Computed values

YSc5N6 (P2/m, #10) | HSE06 hybrid DFT | calculated band-gap energy 0.85 eV
ZrSnS2Se2 (Pm) | PBE+D3(BJ) | calculated band-gap energy 0.00 eV
MoSTe, nanosheet | DFT (PBE) | calculated band-gap energy 1.03 eV
Sn3Ge5S3Se5 (Pm), sheet, 2 layers | r2SCAN meta-GGA | calculated band-gap energy 0.88 eV
SnPtS2Se2 (C2/m, #12) | HSE06@PBE | calculated band-gap energy 0.79 eV
InGaAl2N4 (Cm, #8) | DFT-LDA | calculated band-gap energy 1.92 eV
lithium gallium telluride, (11-20)-oriented slab, thickness t ≈ 11 Å (ordered-cell indices), Se substitution at the outermost Te sites | vdW-DF-C09 | calculated band-gap energy 0.71 eV
(11-20) molybdenum mononitride surface (P63/mmc, #194), 4.2 Å thin film | DFT (PBEsol) | calculated band-gap energy 0.00 eV; vs expt.: bulk MoN (P63mc): band gap = 0 eV (a metal, no gap)
Sb2SeTe2 (R3m, #160), nanosheet, number of layers: 3 | PBE0@PBE | calculated band-gap energy 0.65 eV; vs expt.: bulk Sb2SeTe2 (alloy, R-3m): band gap = 0.42 eV (98 K, FTIR)
selenium trioxide (Pnma, #62) | HSE06@PBE | calculated band-gap energy 1.76 eV
HfTiAs2Br2 (Pm) | HSEsol | calculated band-gap energy 1.59 eV
(100) lithium zinc thiophosphate surface (I-4, #82), 8.6 Å thin film | DFT (PBEsol) | calculated band-gap energy 2.61 eV; vs expt.: bulk LiZnPS4 (I-4): band gap = 3.38 eV (powder, optical gap)
(11-20) MgZn4S4Se surface (R3m, #160), 5.9 Å thin film | PBEsol+D3 | calculated band-gap energy 2.91 eV
(100) AuCuAl4 surface (I422, #97), 9.2 Å thin film | DFT (PBEsol) | calculated band-gap energy 0.00 eV
SiSn (Pmma, #51) | DFT-LDA | calculated band-gap energy 0.00 eV
CdHgS2, (11-20)-oriented slab, thickness ≈ 8 Å, Se substituted for the outermost S | rSCAN | calculated band-gap energy 1.65 eV
SbBr3 (C2/m), sheet, 4 layers | HSE06 hybrid DFT | calculated band-gap energy 2.93 eV
(010) Sc4AlInN6 surface (Pmmn, #59), 4.7 Å thin film | optB88-vdW | calculated band-gap energy 0.00 eV
aluminum oxide, (0001)-oriented slab, slab thickness of about 9 Å | DFT (PBEsol) | calculated band-gap energy 4.86 eV
La4AgAuCu2Se8 (P2, #3) | PBEsol+D3(BJ) | calculated band-gap energy 0.86 eV
(11-20) MgCdZn2S4 surface (P3m1, #156), 9.8 Å thin film | HSE06@PBE | calculated band-gap energy 3.37 eV
platinum | AM05 | calculated band-gap energy 0.00 eV; vs expt.: band gap = 0 eV (a metal, no gap)
(11-20) Ni2AsBi surface (P-6m2, #187), 3.8 Å thin film | DFT (PBE) | calculated band-gap energy 0.00 eV
Sb2Se2Te (R3m, #160), nanosheet, number of layers: 2 | PBE0@PBE | calculated band-gap energy 1.02 eV